TiTaCu2 intermetallic in Pmmm by PET-OMat-S (machine-learned potential) (remark: without LO-TO splitting) => top zone-centre optical mode 245 cm-1
PtAl4 in I4/mmm by EAM (force field) (remark: without LO-TO splitting) => top zone-centre optical mode 302 cm-1
ScB2C2 in P4/mbm by PET-OMAD-S (machine-learned potential) (remark: without LO-TO splitting) => top zone-centre optical mode 1412 cm-1
ScY2AlN4 (scandium yttrium aluminum nitride) in Cmmm by DFT-LDA (remark: without LO-TO splitting) => top zone-centre optical mode 683 cm-1
GeSi3 in P-4m2 by GGA-PBEsol (remark: without LO-TO splitting) => top zone-centre optical mode 486 cm-1; vs expt.: Si0.75Ge0.25 (diamond-type random alloy, Fd-3m): highest zone-centre phonon 502 cm⁻¹ (film, 300 K, Raman scattering)
HfCl2 (hafnium chloride) in Fm-3m by GGA-PBEsol (remark: without LO-TO splitting) => top zone-centre optical mode 264 cm-1
zinc-blende CdS in F-43m, at 4 GPa by GGA-PBEsol (remark: without LO-TO splitting) => top zone-centre optical mode 259 cm-1; vs expt.: CdS (F-43m): highest zone-centre phonon 246 cm⁻¹ (film, 4.1 nm, 100 K, in situ resonant Raman)
AlBN2 in R3m, +0.5% uniaxial strain along [0001] by GGA-PBEsol (remark: without LO-TO splitting) => top zone-centre optical mode 1012 cm-1
rock-salt TaC in Fm-3m, +0.8% biaxial strain in the (001) plane by r2SCAN meta-GGA (remark: without LO-TO splitting) => top zone-centre optical mode 554 cm-1
TiSiO4 in Cmmm by GGA-PBEsol (remark: without LO-TO splitting) => top zone-centre optical mode 854 cm-1
Al2InSb2As in I-4m2 by PET-OMat-S (machine-learned potential) (remark: without LO-TO splitting) => top zone-centre optical mode 324 cm-1
NaSrSb in P-62m by PET-MAD-S 1.6 (machine-learned potential) (remark: without LO-TO splitting) => top zone-centre optical mode 199 cm-1